With PET-OMAD-S (machine-learned potential), we obtain for a (100)-oriented SrSnP surface (space group #129) (8.6 Å thick layer) an E_surf of 0.70 J/m^2. With PBE+D3(BJ), we obtain for a neutral Se(S) center in Hf₃SSe₄Te (space group #156) (36-site supercell, all Δμ = 0 relative to the elemental phases) a formation energy of 0.53 eV. Calculations on a 2D sheet of Zr₂WTiSe₈ (space group #12) (thickness 1 layer) with LDA (remark: doubtful: it includes the strain energy of another functional's geometry) yield a formation energy per atom of -0.95 eV atom⁻¹. With r²SCAN+rVV10, we obtain for a (110)-oriented MnFeNi surface (space group #107) (8.6 Å thick layer) (remark: doubtful: it includes the strain energy of another functional's geometry) an E_surf of 1.44 J/m^2. With WC, we obtain for a (112̄0)-oriented rhombohedral Al₄C₃ surface (space group #166) (5.0 Å thick layer) an electron affinity (EA) of 4.39 eV. With GGA-PBEsol, we obtain for a (101̄1)-oriented MgAl₂ surface (space group #164) (5.1 Å thick layer) a calculated energy gap of 0.00 eV. With r²SCAN, we obtain for a neutral V(Zn) center (site 5 of 5) in ordered Mg₀.₃₇₅Zn₀.₆₂₅S (space group #6) (calculated in a cell of 32 atoms) a M_tot per cell of 1.999 μ_B and a maximum spin magnetic moment on a single atom of 0.338 μ_B. In the lab, InAs0.5Sb0.5 (alloy, zinc blende, F-43m) shows a band gap of 0.11 eV (film, 5 K, magneto-infrared transmission). Calculations on a (112̄0)-oriented ordered InAs₀.₅Sb₀.₅ surface (space group #156) (4.4 Å thick layer) with LDA yield a calculated energy gap of 1.59 eV. Calculations on a sheet of In2Te5 (space group Cmc21) (2 layers) with HSE06@PBE yield a calculated lowest direct bandgap of 1.547 eV. Calculations on Ag3Zn3Sn2 (space group Pm) (under -0.5% of biaxial strain in the (010) plane (on the ordered crystal's own axes)) with LDA yield a N(E) within ~0.4 eV of EF of 0.305 states/eV per atom. Calculations on a (100) film of LaGaAl (about 13 Å thick (on the ordered crystal's own axes), with Sn for the outermost Al) with vdW-DF-C09 yield a WF of 3.06 eV. With rev-vdW-DF2, we obtain for a neutral W-on-Se antisite in WMoSeTe3 (space group P3m1) (24-atom cell) a M_tot per cell of 0.008 μ_B and a maximum spin magnetic moment on a single atom of 0.002 μ_B. With GGA-PBEsol, we obtain for a (112̄0)-oriented RhCo surface (space group #187) (6.5 Å thick layer) a N(E) within ~0.2 eV of EF of 1.493 states/eV per atom, a spin polarization ratio near the Fermi energy of -32.44 % and a maximum spin magnetic moment on a single atom of 1.984 μ_B. Calculations on a F(O) center (next to 4 Y) in Y₃ScO₆ (space group #156) (1/18 substitution) with HSEsol yield a calculated widest gap in the density of states around EF of 5.193 eV and a calculated energy of the lowest unoccupied state relative to the highest occupied state of 0.000 eV. Calculations on a (112̄0)-oriented Sr₂N surface (space group #166) (3.9 Å thick layer) with GGA-PBE yield an E_surf of 0.38 J/m^2. Experimentally, KTa0.5Nb0.5O3 (alloy) has a band gap of 3.6 eV. Calculations on ordered KTa₀.₅Nb₀.₅O₃ (space group #123) with HSE06@PBE yield a calculated energy gap of 3.59 eV. With r²SCAN+rVV10, we obtain for a neutral V(Hf) center (site 2 of 2) in ordered Sn₀.₅Ge₀.₅HfO₄ (space group #35) (24-site supercell, all Δμ = 0 relative to the elemental phases) (remark: doubtful: it includes the strain energy of another functional's geometry) a formation energy of 17.91 eV. With GGA-PBEsol, we obtain for an Al(Ge) center in ordered CdSn₀.₅Ge₀.₅O₃ (space group #146) (1/4 substitution) an a-axis lattice constant of 5.411 Å, a c lattice constant of 13.49 Å, a ⟨d⟩ from the doped site to its 6 NNs of 1.930 Å and a volume change per atom of 0.014 %. With GGA-PBEsol, we obtain for Pb₄SnSeTe₄ (space group #160) (remark: doubtful) a CBM effective mass of 0.12 m_0. Calculations on Pb substituting for Ga in In3GaAs4 (space group R3m) (1 in 4) with PET-OMat-S (machine-learned potential) yield a substitutional energy of 0.87 eV. Calculations on a neutral Au vacancy in Zr2IrAuSn2 (space group R3m) (24-atom cell, from the pure elements) with GGA-PBE (remark: doubtful: it includes the strain energy of another functional's geometry) yield a formation energy of 1.97 eV. With r²SCAN, we obtain for a Ta(W) center in ordered W₀.₅Mo₀.₅O₃ (space group #6) (1/4 substitution) a M_tot per cell of 1 μ_B and a maximum spin magnetic moment on a single atom of 0.618 μ_B. With r²SCAN, we obtain for a (0001)-oriented GaInO₃ surface (space group #148) (9.4 Å thick layer) an E_surf of 1.32 J/m^2. Calculations on Pd₂Al₃ (space group #12) (-1.5% biaxial strain in the (112̄0) plane) with GGA-PBEsol yield an a-axis lattice constant of 7.166 Å, a lattice parameter b of 4.245 Å and a c lattice constant of 5.086 Å. Calculations on BVCGe (space group #160) with PBE+D3(BJ) yield an a-axis lattice constant of 2.726 Å, a c lattice constant of 21.42 Å, a volumetric mass density of 5.289 g/cm^3, an average nearest-neighbor distance ⟨dNN⟩ of 1.954 Å and an average interlayer distance d of 7.141 Å. Calculations on AlInGa₄P₃As₃ (space group #1) with GFN1-xTB (tight binding) yield a polycrystalline transverse sound velocity of 2.670 km s⁻¹ and a Debye temperature from elastic constants of 311.4 K. With r²SCAN, we obtain for a (001) film of GaN (about 8 Å thick) an E_vac − E_VBM of 4.86 eV. Calculations on Ga₂ScAlO₆ (space group #1) with GGA-PBE (remark: doubtful: it includes the strain energy of another functional's geometry) yield a formation energy per atom of -2.50 eV atom⁻¹. With PET-OMat-S (machine-learned potential), we obtain for a (100)-oriented In₃As₂Sb surface (space group #119) (4.4 Å thick layer) an E_surf of 0.34 J/m^2. Calculations on a neutral Ga vacancy (next to 6 O) in Ga3NO3 (space group R-3m) (28-atom cell, from the pure elements) with RPBE (remark: doubtful: it includes the strain energy of another functional's geometry) yield a formation energy of 7.12 eV. Calculations on Ru substituting for Co in AlCo (space group P-6m2) (1 in 18) with PET-OMat-S (machine-learned potential) yield a substitutional energy of -0.20 eV. Experiment gives bulk LiAsSe2 (Cc) a band gap of 1.11 eV (powder). With HSE06@PBE, we obtain for a (110)-oriented LiAsSe₂ surface (space group #12) (10.8 Å thick layer) a calculated lowest direct bandgap of 0.950 eV.